Calculated properties

At the PBEsol level, K1 Sb1 Sr1 (P63/mmc, no. 194) (remark: without LO-TO splitting) shows a highest-frequency Γ mode without LO–TO splitting of 146 cm-1.
At the PET-OMAD-S (machine-learned potential) level, Zr4TaC3N2 (R-3m) (remark: without LO-TO splitting) shows a highest-frequency Γ mode without LO–TO splitting of 662 cm-1.
At the PBEsol level, Ti1 Zr8 (P6/mmm, no. 191) (remark: without LO-TO splitting) shows a highest-frequency Γ mode without LO–TO splitting of 184 cm-1.
At the SevenNet-0 (machine-learned potential) level, Ga4PAsSb2 (Amm2) (remark: without LO-TO splitting) shows a highest-frequency Γ mode without LO–TO splitting of 291 cm-1.
At the EAM (force field) level, Ag8 Al1 (C2/m, no. 12) (remark: without LO-TO splitting) shows a highest-frequency Γ mode without LO–TO splitting of 215 cm-1.
At the MACE-MPA-0 (machine-learned potential) level, Bi1 O6 Sr1 Ta1 (P312, no. 149) (remark: without LO-TO splitting) shows a highest-frequency Γ mode without LO–TO splitting of 675 cm-1.
At the MACE-MPA-0 (machine-learned potential) level, Mo2 Ru5 W3 (P4/mmm, no. 123) (remark: without LO-TO splitting) shows a highest-frequency Γ mode without LO–TO splitting of 189 cm-1.
At the PBEsol level, sodium sulfate (Cmcm, no. 63) (remark: without LO-TO splitting) shows a highest-frequency Γ mode without LO–TO splitting of 1150 cm-1. Experiment gives Na2SO4 (thenardite, Fddd) a highest zone-centre phonon of 1154 cm⁻¹ (Raman spectroscopy).
According to PBEsol, Mg1 S2 Sn4 Te3 (I4/mmm, no. 139) (remark: without LO-TO splitting) has a highest-frequency Γ mode without LO–TO splitting of 190 cm-1.
At the PBEsol level, potassium hexafluoroantimonate (Fm-3m, no. 225) (remark: without LO-TO splitting) shows a highest-frequency Γ mode without LO–TO splitting of 642 cm-1.
At the PBEsol level, Cr2 Fe1 O8 Sr1 (P-3m1, no. 164) (remark: without LO-TO splitting) shows a highest-frequency Γ mode without LO–TO splitting of 948 cm-1.
At the SevenNet-0 (machine-learned potential) level, ScHfNi4Si2 (Amm2) (remark: without LO-TO splitting) shows a highest-frequency Γ mode without LO–TO splitting of 364 cm-1.
According to PBEsol, Fe3 Nb1 Ta2 (P4/mmm, no. 123) (remark: without LO-TO splitting) has a highest-frequency Γ mode without LO–TO splitting of 222 cm-1.
According to EAM (force field), Al1 Au1 Cu2 (F-43m, no. 216) (remark: without LO-TO splitting) has a highest-frequency Γ mode without LO–TO splitting of 235 cm-1.
According to PET-OMat-S (machine-learned potential), Ag1 Co4 Ni3 (P3m1, no. 156) (remark: without LO-TO splitting) has a highest-frequency Γ mode without LO–TO splitting of 280 cm-1.
At the HSE06 level, Ir1 Mo4 (I4/m, no. 87) (remark: without LO-TO splitting) shows a highest-frequency Γ mode without LO–TO splitting of 242 cm-1.
According to MACE-MPA-0+D3(BJ) (machine-learned potential), C10H10Br4 (P21/c, no. 14) (at 2 GPa) (remark: without LO-TO splitting) has a highest-frequency Γ mode without LO–TO splitting of 3170 cm-1.
According to GAM, Mg2Cd2S3Se (Cmm2) (remark: without LO-TO splitting) has a highest-frequency Γ mode without LO–TO splitting of 303 cm-1.
At the r²SCAN level, Cu1 I1 Ni2 O6 (R3, no. 146) (remark: doubtful; without LO-TO splitting) shows a highest-frequency Γ mode without LO–TO splitting of 535 cm-1.
At the PET-OMat-S (machine-learned potential) level, Ag1 Hf4 In3 (I4/mmm, no. 139) (remark: without LO-TO splitting) shows a highest-frequency Γ mode without LO–TO splitting of 164 cm-1.
According to PET-OMat-S+D3(BJ) (machine-learned potential), Ga1 Na1 Se2 (Ibam, no. 72) (remark: without LO-TO splitting) has a highest-frequency Γ mode without LO–TO splitting of 278 cm-1.
According to rVV10, C10H10Cl2CdN6O2 (P-1, no. 2) (at 1 GPa) (remark: without LO-TO splitting) has a highest-frequency Γ mode without LO–TO splitting of 3417 cm-1.
According to PBEsol, MgSnO3 (R32) (remark: without LO-TO splitting) has a highest-frequency Γ mode without LO–TO splitting of 636 cm-1.
According to MACE-MPA-0 (machine-learned potential), Cu1 Lu1 O2 (R-3m, no. 166) (remark: without LO-TO splitting) has a highest-frequency Γ mode without LO–TO splitting of 624 cm-1.
At the SevenNet-l3i5+D3(BJ) (machine-learned potential) level, Cu1 F6 La1 (R-3m, no. 166) (remark: without LO-TO splitting) shows a highest-frequency Γ mode without LO–TO splitting of 522 cm-1.
According to PET-OMAD-S (machine-learned potential), Al1 Nb1 Ru1 (Pmma, no. 51) (remark: without LO-TO splitting) has a highest-frequency Γ mode without LO–TO splitting of 353 cm-1.
At the Stillinger-Weber (force field) level, Hg2 S4 Se1 Zn3 (I-4m2, no. 119) (remark: without LO-TO splitting) shows a highest-frequency Γ mode without LO–TO splitting of 451 cm-1.
At the PBEsol level, Ga1 Hf1 Ni1 Pd1 (F-43m, no. 216) (remark: without LO-TO splitting) shows a highest-frequency Γ mode without LO–TO splitting of 168 cm-1.
At the SevenNet-l3i5 (machine-learned potential) level, Ba1 Pb3 S4 (P4/mmm, no. 123) (remark: without LO-TO splitting) shows a highest-frequency Γ mode without LO–TO splitting of 221 cm-1.
According to PBEsol, Cd2 Mn1 Zn4 (I4/mmm, no. 139) (remark: not the ground state; without LO-TO splitting) has a highest-frequency Γ mode without LO–TO splitting of 247 cm-1.
At the PBEsol level, Bi1 Rh4 Zn3 (I4/mmm, no. 139) (remark: without LO-TO splitting) shows a highest-frequency Γ mode without LO–TO splitting of 218 cm-1.
At the PET-OMAD-S (machine-learned potential) level, As4 Ga3 In3 P2 (P3m1, no. 156) (remark: without LO-TO splitting) shows a highest-frequency Γ mode without LO–TO splitting of 345 cm-1.